DFT results

DFT-LDA predicts that monoclinic HfO2 [P21/c] (-1.2% uniaxial strain along [100]) has a calculated band gap of 3.88 eV. As measured, unstrained HfO2 (monoclinic, P21/c) has a band gap of 6.0 eV (approximate).
GGA-PBEsol gives AlS₃Si [P-31m, No. 162] an incompressibility of 70 GPa.
HSE gives ordered ZnSnAs₁.₅Sb₀.₅ [C2, No. 5] (-0.8% (001) biaxial strain) a calculated lowest direct band-gap energy E_dir of 0.511 eV, an energy difference ΔE with respect to the unstrained lattice of 1.212 meV/atom and a ⟨σ_∥⟩ (tension positive) of -0.853 GPa.
r²SCAN predicts that AgCu₂PS₄ [Pmn2₁, No. 31] has an ε(0) of 9.6.
PET-MAD-S 1.6+D3(BJ) (machine-learned potential) gives BiCa₃I₂MgP [Pm, No. 6] a volume of 31.1 Å³/atom.
mBEEF predicts that Ti2Al [Immm] has a calculated band gap of 0.00 eV.
GGA-PBEsol gives ordered In₀.₅Al₀.₅P₀.₂₅As₀.₇₅ [Cm, No. 8] (constrained to the Ga₂Al₂PAs₃ lattice) (remark: doubtful) an orientationally averaged electronic relative permittivity ε_r,∞ of 10.21 and a directionally averaged long-wavelength refractive index of 3.195.
MGGAC predicts that BiCa₂LaO₆ [C2/m, No. 12] has an electron band mass of 0.61 m_0.
r²SCAN predicts that AlSb [P4₂/mnm, No. 136] (constrained to the GaSb lattice) (remark: without LO-TO splitting) has a highest Γ-point phonon frequency of 338 1/cm. Experimentally, unstrained AlSb (F-43m) has a highest zone-centre phonon of 319 cm⁻¹ (infrared reststrahlen reflectivity).
r²SCAN predicts that La₄SSe₂Sn [I4/mmm, No. 139] has a volume of 29.7 Å³/atom.
HSE predicts that InAl2P3 [Immm] (on the lattice of GaAl2P3) has a min. optical phonon freq. at Γ (imag. as negative) of 62.66 1/cm.
GGA-PBEsol predicts that ordered Ta₀.₅Nb₀.₅P [Pmm2, No. 25] (+1.5% (010) biaxial strain) has a calculated band gap of 0.00 eV.